DFT results

At the r²SCAN level, alpha-MgCl₂ shows a largest principal effective mass of holes of 5.47 m₀, an energy separation to the next band at the valence band maximum of 0.29 eV, a closest approach in energy of the next band to the lowest conduction band in the vicinity of the CBM of 1.27 eV, a minimum splitting between the top two valence bands near the VBM of 0.20 eV and a r2SCAN hole effective mass averaged in the layer plane of 5.47 m₀. According to r²SCAN, BaF₂ (space group No. 189) (remark: without LO-TO splitting) has a highest-frequency Γ mode without LO–TO splitting of 348 1/cm. When BaF2 (fluorite, Fm-3m) is measured, the highest zone-centre phonon is 240.9 cm⁻¹ (single crystal, 300 K, Raman spectroscopy). At the r2SCAN+rVV10 level, RbOH (space group No. 36) shows a volume per atom of 15.2 Å³/atom. According to r²SCAN, KLaF₄ (space group No. 123) (temperature: 300) has a κL along the highest-κ direction at 300 K (r2SCAN, BTE) of 6.07 W/m-K, a lattice thermal conductivity along the least conductive direction at 300 K (BTE, r2SCAN) of 2.71 W/m-K, an anisotropy factor κ_lat(max)/κ_lat(min) at T = 300 K from the BTE with the r2SCAN meta-GGA of 2.24, an average lattice thermal conductivity κL at 300 K without isotope scattering (Boltzmann transport equation, r2SCAN) of 4.95 W/m-K, an average phonon linewidth-to-frequency ratio at 300 K from the Boltzmann transport equation with r2SCAN of 3.4 % and a proportion of κL due to wave-like phonon tunnelling at 300 K (Boltzmann equation, r2SCAN) of 5 %. At the r2SCAN+rVV10 level, K₂TlSbS₃ (space group No. 8) shows a net spin moment of 0.00 μ_B/atom. According to HSE, chalcopyrite AgInTe₂ has a net spin moment of 0.00 μ_B/atom. At the r2SCAN, of the electrons alone, at long wavelengths level, LiNbRhIn (space group F-43m) shows a refr. index of 4.960 and a birefringence Δn of 0.000. At the optB86b-vdW level, KPd2Se3 (space group R-3m) shows a crystal density of 5.44 g/cm^3 and an energy relative to the most stable decomposition products of 8 meV/atom. According to a relaxation time of 10 fs in r2SCAN with spin-orbit coupling, β-As2Te3 (space group R-3m) (temperature: 600, doping: 20) has a p-type power factor maximised over carrier concentration at 600 K for a 10 fs scattering time of 61.8 μW/(cm K²). According to r2SCAN+rVV10, ordered BiI₀.₅Cl₀.₅ (space group No. 12) has a largest principal effective mass of holes of 1.14 m₀, an energy separation to the next band at the valence band maximum of 0.41 eV, a closest approach in energy of the next band to the lowest conduction band in the vicinity of the CBM of 0.24 eV, a minimum splitting between the top two valence bands near the VBM of 0.31 eV and a larger of the average electron and hole effective masses of 0.41 m₀. According to GGA-PBEsol, TiCuSn (space group No. 186) has a resistivity ρ at 300 K of 45.4 micro-ohm cm. According to r²SCAN, Y₂PtSe₂ (space group No. 164) has a net spin moment of 0.00 μ_B/atom.